Computed values

When LiBa₃CeMgCd₄As₇ (space group R3m) is calculated with Boltzmann equation in the hybrid HSE06, the relative coherence contribution to the lattice thermal conductivity at 300 K (BTE, HSE06) is 4.80 %, the max-to-min anisotropy ratio of the phonon thermal conductivity at 300 K from HSE06 BTE calculations is 1.81, the HSE06 Boltzmann-transport lattice thermal conductivity κ_l along the poorest-conducting direction at 300 K is 1.71 W m-1 K-1, the average phonon linewidth-to-frequency ratio at 300 K from the Boltzmann transport equation with HSE06 is 2.05 % and the average lattice thermal conductivity at 300 K (HSE06) is 2.64 W m-1 K-1. We ran Boltzmann equation in the hybrid HSE06 on KGa₃Al₂SnP₆ (space group R3m) and found that its relative coherence contribution to the lattice thermal conductivity at 300 K (BTE, HSE06) is 0.93 %, its κ_lat anisotropy (most conductive over least conductive direction) at T = 300 K in HSE06 is 7.3, its lowest principal lattice thermal conductivity κ_lat at T = 300 K with the HSE06 hybrid functional is 1.97 W m-1 K-1, its mean fractional phonon linewidth ⟨Γ/ω⟩ at T = 300 K from HSE06 is 0.8 % and its HSE06-BTE ⟨κ_l⟩ at 300 K is 10.23 W m-1 K-1. We ran Boltzmann equation in the hybrid HSE06 on Al2O3 (space group Pbcn) and found that its relative coherence contribution to the lattice thermal conductivity at 300 K (BTE, HSE06) is 4.27 %, its max-to-min anisotropy ratio of the phonon thermal conductivity at 300 K from HSE06 BTE calculations is 1.20, its HSE06 Boltzmann-transport lattice thermal conductivity κ_l along the poorest-conducting direction at 300 K is 19.51 W m-1 K-1, its mean fractional phonon linewidth ⟨Γ/ω⟩ at T = 300 K from HSE06 is 0.9 % and its HSE06-BTE ⟨κ_l⟩ at 300 K is 20.86 W m-1 K-1. In experiments on Al2O3 (alumina), the thermal conductivity is 35 W/(m K). We ran Boltzmann equation in the hybrid HSE06 on ramsdellite titanium(IV) oxide (space group Pnma) and found that its relative coherence contribution to the lattice thermal conductivity at 300 K (BTE, HSE06) is 11.77 %, its max-to-min anisotropy ratio of the phonon thermal conductivity at 300 K from HSE06 BTE calculations is 2.22, its HSE06 Boltzmann-transport lattice thermal conductivity κ_l along the poorest-conducting direction at 300 K is 4.13 W m-1 K-1, its average phonon linewidth-to-frequency ratio at 300 K from the Boltzmann transport equation with HSE06 is 5.46 % and its average lattice thermal conductivity at 300 K (HSE06) is 5.9 W m-1 K-1. As measured, TiO2 (phase not stated) has a thermal conductivity of 3.4 W/(m K) (ceramic, commercial substrate). We ran Boltzmann equation in the hybrid HSE06 on TiGe₇O₁₆ (space group P2) and found that its relative coherence contribution to the lattice thermal conductivity at 300 K (BTE, HSE06) is 4.07 %, its max-to-min anisotropy ratio of the phonon thermal conductivity at 300 K from HSE06 BTE calculations is 1.30, its lowest principal lattice thermal conductivity κ_lat at T = 300 K with the HSE06 hybrid functional is 16.3 W m-1 K-1, its average phonon linewidth-to-frequency ratio at 300 K from the Boltzmann transport equation with HSE06 is 1.06 % and its HSE06-BTE ⟨κ_l⟩ at 300 K is 18.64 W m-1 K-1. When InGa3N4 (space group Cm) is calculated with Boltzmann equation in the hybrid HSE06, the relative coherence contribution to the lattice thermal conductivity at 300 K (BTE, HSE06) is 0.00 %, the max-to-min anisotropy ratio of the phonon thermal conductivity at 300 K from HSE06 BTE calculations is 1.38, the HSE06 Boltzmann-transport lattice thermal conductivity κ_l along the poorest-conducting direction at 300 K is 72.19 W m-1 K-1, the average phonon linewidth-to-frequency ratio at 300 K from the Boltzmann transport equation with HSE06 is 0.30 % and the average lattice thermal conductivity at 300 K (HSE06) is 84.0 W m-1 K-1. In the lab, In0.25Ga0.75N (alloy, P63mc) shows a thermal conductivity of 2.8 W/(m K) (film, 608 nm, 295 K, time-domain thermoreflectance). We ran Boltzmann equation in the hybrid HSE06 on Gd2Si2O7 (space group P-1) and found that its relative coherence contribution to the lattice thermal conductivity at 300 K (BTE, HSE06) is 27.32 % and its mean fractional phonon linewidth ⟨Γ/ω⟩ at T = 300 K from HSE06 is 2.3 %. When Mg₂OS (space group Pmmn) is calculated with Boltzmann equation in the hybrid HSE06, the relative coherence contribution to the lattice thermal conductivity at 300 K (BTE, HSE06) is 5.07 %, the max-to-min anisotropy ratio of the phonon thermal conductivity at 300 K from HSE06 BTE calculations is 1.89, the lowest principal lattice thermal conductivity κ_lat at T = 300 K with the HSE06 hybrid functional is 5.90 W m-1 K-1, the average phonon linewidth-to-frequency ratio at 300 K from the Boltzmann transport equation with HSE06 is 1.86 % and the HSE06-BTE ⟨κ_l⟩ at 300 K is 8.18 W m-1 K-1. We ran Boltzmann equation in the hybrid HSE06 on indium gallium nitride (InGa₅N₆) (space group Pmn2₁) and found that its relative coherence contribution to the lattice thermal conductivity at 300 K (BTE, HSE06) is 0.30 %, its max-to-min anisotropy ratio of the phonon thermal conductivity at 300 K from HSE06 BTE calculations is 1.17, its HSE06 Boltzmann-transport lattice thermal conductivity κ_l along the poorest-conducting direction at 300 K is 84.08 W m-1 K-1, its average phonon linewidth-to-frequency ratio at 300 K from the Boltzmann transport equation with HSE06 is 0.22 % and its average lattice thermal conductivity at 300 K (HSE06) is 88.9 W m-1 K-1. When CaSiTeO₆ (space group P6̄c2) is calculated with Boltzmann equation in the hybrid HSE06, the relative coherence contribution to the lattice thermal conductivity at 300 K (BTE, HSE06) is 1.35 %, the max-to-min anisotropy ratio of the phonon thermal conductivity at 300 K from HSE06 BTE calculations is 3.00, the HSE06 Boltzmann-transport lattice thermal conductivity κ_l along the poorest-conducting direction at 300 K is 7.30 W m-1 K-1, the average phonon linewidth-to-frequency ratio at 300 K from the Boltzmann transport equation with HSE06 is 0.85 % and the average lattice thermal conductivity at 300 K (HSE06) is 17.0 W m-1 K-1. We ran Boltzmann equation in the hybrid HSE06 on Cs2TiSnW2O8(AsO4)2 (space group P1) and found that its relative coherence contribution to the lattice thermal conductivity at 300 K (BTE, HSE06) is 55.00 %, its max-to-min anisotropy ratio of the phonon thermal conductivity at 300 K from HSE06 BTE calculations is 2.87, its HSE06 Boltzmann-transport lattice thermal conductivity κ_l along the poorest-conducting direction at 300 K is 0.30 W m-1 K-1, its average phonon linewidth-to-frequency ratio at 300 K from the Boltzmann transport equation with HSE06 is 7.10 % and its average lattice thermal conductivity at 300 K (HSE06) is 0.60 W m-1 K-1. When BaLaY₃Si₃O₁₃ (space group P1̄) is calculated with Boltzmann equation in the hybrid HSE06, the relative coherence contribution to the lattice thermal conductivity at 300 K (BTE, HSE06) is 26.43 %, the max-to-min anisotropy ratio of the phonon thermal conductivity at 300 K from HSE06 BTE calculations is 1.25, the HSE06 Boltzmann-transport lattice thermal conductivity κ_l along the poorest-conducting direction at 300 K is 1.61 W m-1 K-1, the mean fractional phonon linewidth ⟨Γ/ω⟩ at T = 300 K from HSE06 is 2.7 % and the HSE06-BTE ⟨κ_l⟩ at 300 K is 1.85 W m-1 K-1.